With DFT-r2SCAN, we obtain for Ge substituting for Sn in Ba2Au7Sn [P-4m2] (1 in 4) a lattice constant a of 4.715 Å, a lattice constant c of 11.17 Å, a mean distance from the doped site to its 8 nearest neighbours of 2.998 Å and a change in volume per atom of -0.026 %. With DFT-r2SCAN, we obtain for PtCuF6 [P-1] a lattice constant a of 4.903 Å, a lattice constant b of 4.914 Å and a lattice constant c of 9.616 Å. When it is measured, a = 4.952, b = 4.985, c = 9.624 Å (single crystal, X-ray diffraction, on the paper's own axes). With DFT-HSE06, we obtain for barium magnesium fluoride (BaMgF4) [Cmc21] a lattice constant a of 4.113 Å, a lattice constant b of 14.72 Å, a lattice constant c of 5.860 Å, a density of 4.449 g/cm³, a mean distance to the nearest neighbour of 2.085 Å and a shortest distance between two atoms of 1.947 Å. Experimentally, BaMgF4 (Cmc21) has a = 4.119, b = 14.476, c = 5.813 Å (100 K, diffraction, on the paper's own axes) and a density of 4.5 g/cm³. With DFT-HSE06, we obtain for RbLuPo2 [R-3m] a lattice constant a of 4.557 Å, a lattice constant c of 26.12 Å, a density of 7.192 g/cm³, a mean distance to the nearest neighbour of 3.290 Å and a mean distance from Lu to its 6 nearest neighbours of 3.148 Å. With r2SCAN+D3(BJ), we obtain for Ta4MoS3Se7 [Cm] a lattice constant a of 5.854 Å, a lattice constant b of 3.380 Å and a lattice constant c of 31.69 Å. With r2SCAN+D3(BJ), we obtain for arsenic incorporated on the tellurium sublattice (site 4 of 4) in V3TaTe8 [P-6m2] (1/24 substitution) a lattice constant a of 3.657 Å, a lattice constant c of 27.07 Å, a mean distance from the doped site to its 3 nearest neighbours of 2.519 Å and a change in volume per atom of 0.588 %. Calculations on lead incorporated on the silver sublattice (4-fold site) in silver phosphate (Ag3PO4) [P-1] (1/12 substitution) with DFT-r2SCAN yield a lattice constant a of 4.945 Å, a lattice constant b of 5.593 Å, a lattice constant c of 9.425 Å, a mean distance from the doped site to its 4 nearest neighbours of 2.542 Å and a change in volume per atom of 1.857 %. Calculations on boron incorporated on the germanium sublattice (site 2 of 3) in SnGe3Te4 [Pm] (1/12 substitution) with r2SCAN+rVV10 yield a lattice constant a of 7.292 Å, a lattice constant b of 4.208 Å, a lattice constant c of 7.802 Å, a mean distance from the doped site to its 3 nearest neighbours of 2.276 Å and a change in volume per atom of -0.915 %. With DFT-r2SCAN, we obtain for Cu2AgCa2 [C2/c] a lattice constant a of 9.866 Å, a lattice constant b of 5.632 Å, a lattice constant c of 7.870 Å, a density of 4.933 g/cm³, a mean distance to the nearest neighbour of 2.720 Å and a β of the conventional cell of 104.0 °. Calculations on gallium incorporated on the scandium sublattice in ScSCl [Pmmn] (1/8 substitution) with r2SCAN+D3(BJ) yield a lattice constant a of 3.647 Å, a lattice constant b of 5.085 Å, a lattice constant c of 7.320 Å, a mean distance from the doped site to its 6 nearest neighbours of 2.447 Å and a change in volume per atom of -1.139 %. Calculations on manganese incorporated on the tungsten sublattice (site 3 of 3) in MoW7 [P-4m2] (7.14% Mn-doped) with DFT-PBEsol yield a lattice constant a of 5.002 Å, a lattice constant c of 4.978 Å, a mean distance from the doped site to its 12 nearest neighbours of 2.760 Å and a change in volume per atom of -2.077 %. With DFT-r2SCAN, we obtain for sulfur incorporated on the arsenic sublattice in AgRaLiAs2 [I-4m2] (1/10 substitution) a lattice constant a of 4.608 Å, a lattice constant c of 11.20 Å, a mean distance from the doped site to its 5 nearest neighbours of 2.773 Å and a change in volume per atom of 0.297 %. Calculations on Ir6ZrHf [P4/mmm] with DFT-r2SCAN yield a lattice constant a of 5.582 Å and a lattice constant c of 3.952 Å. With DFT-PBEsol, we obtain for iron incorporated on the manganese sublattice (site 2 of 2) in GaMn6Ge [P-6m2] (1/18 substitution) (remark: doubtful) a lattice constant a of 5.069 Å, a lattice constant c of 4.106 Å, a mean distance from the doped site to its 12 nearest neighbours of 2.531 Å and a change in volume per atom of 1.309 %. With DFT-r2SCAN, we obtain for Sn substituting for Si in Ni6SiSb [P4/mmm] (1 in 4) a lattice constant a of 3.620 Å, a lattice constant c of 7.181 Å, a mean distance from the doped site to its 12 nearest neighbours of 2.578 Å and a change in volume per atom of 2.382 %. With DFT-r2SCAN, we obtain for P substituting for Sb (site 3 of 4) in In5GaSb6 [Pmm2] (1 in 12) a lattice constant a of 4.547 Å, a lattice constant b of 13.65 Å, a lattice constant c of 6.424 Å, a mean distance from the doped site to its 4 nearest neighbours of 2.605 Å and a change in volume per atom of -2.558 %. With DFT-r2SCAN, we obtain for Ga8Ni3Ca3 [P-1] a lattice constant a of 4.303 Å, a lattice constant b of 7.981 Å and a lattice constant c of 8.138 Å. Calculations on GaCu6O8 [I4/mmm] with DFT-r2SCAN yield a lattice constant a of 6.361 Å and a lattice constant c of 8.993 Å. Calculations on indium incorporated on the tin sublattice (site 1 of 2) in Sn2ZnMgAs4 [I-4] (1/10 substitution) with DFT-r2SCAN yield a lattice constant a of 5.958 Å, a lattice constant c of 11.91 Å, a mean distance from the doped site to its 4 nearest neighbours of 2.628 Å and a change in volume per atom of -0.079 %. Calculations on SnSi4 [C2/m] with DFT-r2SCAN yield a lattice constant a of 13.27 Å, a lattice constant b of 3.995 Å, a lattice constant c of 9.794 Å and a β of the conventional cell of 119.2 °. Calculations on cadmium incorporated on the gallium sublattice (site 3 of 4) in AlGa4PSb4 [R3m] (1/12 substitution) with DFT-r2SCAN yield a lattice constant a of 4.256 Å, a lattice constant c of 52.55 Å, a mean distance from the doped site to its 4 nearest neighbours of 2.741 Å and a change in volume per atom of 1.020 %. With DFT-r2SCAN, we obtain for chlorine incorporated on the oxygen sublattice (site 1 of 2) in TaFeMg2O6 [R3] (4.17% Cl-doped) (remark: not the ground state) a lattice constant a of 5.185 Å, a lattice constant c of 14.11 Å, a mean distance from the doped site to its 4 nearest neighbours of 2.379 Å and a change in volume per atom of 3.796 %. With DFT-r2SCAN, we obtain for Al3As2Sb [P1] a lattice constant a of 4.133 Å, a lattice constant b of 7.166 Å and a lattice constant c of 10.93 Å. Calculations on P substituting for Ga in wolframite-type GaTaO4 [P2/c] (1 in 4) with DFT-r2SCAN yield a lattice constant a of 4.626 Å, a lattice constant b of 5.640 Å, a lattice constant c of 5.067 Å, a mean distance from the doped site to its 6 nearest neighbours of 2.099 Å and a change in volume per atom of 3.927 %.